Crystal, Space group, lab value, Theory, Calculated minimum direct band gap [eV]
tin diselenide, R-3m, SnSe2 (P-3m1): smallest direct gap = 1.62 eV (optical measurement), HSE06, 1.550
Cs2PbO2, P-1, -, HSE06, 2.700